Simulation summary

A (001) slab of orthorhombic MoRu$_6$Al$_5$ (space group Immm) (d$_{slab}$ = 6.3 Å) was studied in HSE06, where its calculated band gap equals 0.00 eV.
A (100) slab of tetragonal W$_2$IrRh (space group I4/mmm) (d$_{slab}$ = 5.8 Å) was studied in HSE06, where its work function Φ equals 4.63 eV.
Within LDA, a (110) slab of cubic WAl (space group Fd$\bar{3}$m) (d$_{slab}$ = 8.8 Å) (remark: doubtful: it includes the strain energy of another functional's geometry) is found to have a surface energy per unit area of 2.58 J m⁻².
Within PBEsol, monoclinic GaAlBAs$_3$ (space group Cm) is found to have an average volume per atom of 19.4 Å³ per atom.
Within rev-vdW-DF2, a Mo$_\text{Nb}$ center (site 1 of 4) in monoclinic Ta$_2$Nb$_4$As$_3$P$_3$ (space group Cm) (on 1 of 12 sublattice sites) is found to have a N(E) within ~0.4 eV of E$_F$ of 0.276 states/eV per atom.
Within MVS, a 2D slab of rhombohedral GeSe (space group R$\bar{3}$m) (4 monolayers) is found to have an E$_{vac}$ − E$_{CBM}$ of 3.82 eV. Experiment gives GeSe (Pnma) an electron affinity of 4.27 eV (ionisation energy less the band gap).
Within HSE06, monoclinic HfTi$_2$GeO$_8$ (space group Pm) is found to have a calculated largest spacing between adjacent energy levels near the Fermi level of 4.589 eV and a calculated ε(lowest unoccupied) − ε(highest occupied) of 4.589 eV.
Within r²SCAN, an In$_\text{Sb}$ center in monoclinic BaSbAs$_2$ (space group C2/m) (on 1 of 8 sublattice sites) is found to have a ΔE$_{sub}$ of 0.47 eV.
Within PBEsol, a (0001)-oriented film of CoCu$_4$ (~10 Å thick ({111} of the parent cubic lattice), outermost Cu replaced by Ru) is found to have a work function Φ of 5.60 eV.
A (11$\bar{2}$0) slab of trigonal Hf$_4$Sb$_2$AsP (space group P$\bar{3}$m1) (d$_{slab}$ = 9.5 Å) was studied in PBEsol, where its calculated band gap equals 0.00 eV.
Within r²SCAN+D3(BJ), a sheet of HgSe (space group Pnma) (2 layers) is found to have an E$_{vac}$ − E$_{CBM}$ of 4.39 eV.
A (010) slab of monoclinic Mg$_3$Se$_2$Te (space group Cc) (d$_{slab}$ = 13.0 Å) was studied in HSE06, where its E$_{vac}$ − E$_{CBM}$ equals 3.23 eV.